At the PET-OMAD-S (machine-learned potential) level, Ga5As2Sb3 (R3m) shows a cell volume per atom of 26.2 Å3/atom.
At the WC level, CuTe (P63/mmc) shows a cell volume per atom of 24.8 Å3/atom. Experimentally, CuTe (Pmmn) has a volume of 22.45 Å³/atom (diffraction).
At the GFN1-xTB (tight binding) level, face-centered cubic titanium shows a cell volume per atom of 18.3 Å3/atom. Experimentally, Ti (P63/mmc) has a volume of 17.64 Å³/atom (diffraction).
According to MACE-MPA-0 (machine-learned potential), silver indium sulfide (R-3m) has a cell volume per atom of 20.5 Å3/atom. Experimentally, AgInS2 (R-3m) has a volume of 19.76 Å³/atom (diffraction).
According to DFT-PBEsol, TaNbMoSi6 (P2) (+2% uniaxial strain along [001]) has a cell volume per atom of 14.2 Å3/atom.
At the PET-OMAD-S (machine-learned potential) level, HfTiN2 (P4/mmm) (under biaxial strain of -1% in the (001) plane) shows a cell volume per atom of 10.3 Å3/atom.
According to DFT-PBEsol, LiAgF2 (Cm) (-2.4% uniaxial strain along [100]) has a cell volume per atom of 11.5 Å3/atom.
According to DFT-r2SCAN, PtZnSeTe (P4/mmm) (-2.4% [110] uniaxial strain) has a cell volume per atom of 20.1 Å3/atom.
At the PET-OMAD-S+D3(BJ) (machine-learned potential) level, TiSn3S5Se3 (P3m1) (+1.2% [1-100] uniaxial strain) shows a cell volume per atom of 21.3 Å3/atom.
According to DFT-PBEsol, ScAl3O6 (R3) has a cell volume per atom of 9.2 Å3/atom.
At the DFT-r2SCAN level, Ir4Mn3Al (Im-3m) shows a cell volume per atom of 13.8 Å3/atom.
According to DFT-r2SCAN, TiNiGe2Si2 (C2) (20 GPa) has a cell volume per atom of 12.6 Å3/atom.